Simulation summary

We ran HSEsol on AlSc2Ga3P3N3 (Cm) and found that its calculated E_gap is 2.20 eV.
We ran PBEsol on ordered Cd0.2Zn0.8S (R3m) (remark: without LO-TO splitting) and found that its maximum zone-center phonon frequency (no LO-TO splitting) is 344 cm^-1.
We ran LDA on a (100)-oriented ordered In0.5Al0.5N surface (Pmn21) (8.2 Å thick layer) and found that its CBM depth below vacuum is 4.58 eV.
We ran PBEsol on a (001)-oriented Al3Zn2 surface (Immm) (14.1 Å thick layer) and found that its nearest-neighbor distance averaged over all atoms is 2.749 Å, its separation of the film's two opposite outermost atomic planes is 12.52 Å and its minimum nearest-neighbour distance is 2.726 Å.
When a sheet of CdMnCl4 (C2/m) (2 layers) is calculated with rev-vdW-DF2, the IP is 6.54 eV.
When D023 zirconium trialuminide is calculated with EAM (force field), the mean atomic volume is 18.5 Å³ per atom. As measured, it has a volume of 17.26 Å³/atom (diffraction).
We ran PBE on the (100) surface of MgMnGe (P4/nmm) (7.8 Å film) and found that its work function Φ is 4.19 eV.
We ran HSE06@PBE on a (11-20)-oriented 2H-aluminium phosphide surface (7.7 Å thick layer) and found that its calculated E_gap is 2.63 eV. When bulk AlP (phase not stated) is measured, the band gap is 2.45 eV (approximate).
When a (10-10)-oriented CdI2-type palladium ditelluride surface (7.1 Å thick layer) is calculated with LDA, the density of states N(E) averaged over approximately E_F ± 0.2 eV is 0.263 states/eV per atom.
When a two-dimensional (2D) nanosheet of Fe2PBr (P4mm) (1-layer) is calculated with PBE+rVV10L, the net spin moment is 1.25 μ_B/atom.
When Sb replacing S (SbS) in GaIn3Se3S (P3m1) ((0001) biaxial strain ε_∥ = -3% (ordered-cell indexing), 1 of 4 sublattice sites) is calculated with LDA (remark: doubtful: it includes the strain energy of another functional's geometry), the substitutional energy is 2.33 eV.
We ran PBE on Sn2HfSiO8 (P-1) and found that its E_f is -2.14 eV atom⁻¹.
When Mn substituting for Cu in AlCu (P63/mmc) (1 in 18) is calculated with PBEsol, the cell parameter a is 2.758 Å, the cell length c is 8.032 Å, the average distance from the dopant site to its 12 nearest neighbors is 2.667 Å and the volumetric strain based on volume per atom is -0.104 %.
When Pt2SSe2Te (Pm) is calculated with r2SCAN, the density of states N(E) averaged over approximately E_F ± 0.4 eV is 0.250 states/eV per atom.
We ran revPBE on MoTiSr2BaO8 (R3m) (remark: doubtful: it includes the strain energy of another functional's geometry) and found that its energy of mixing ΔE_mix (reference states: Ba3TiMoO8 and Sr3TiMoO8, both in space group R3m) is 7.100 meV per atom.
We ran PBE on MgCd2ZnO4 (Amm2) and found that its CBM effective mass is 0.16 m0.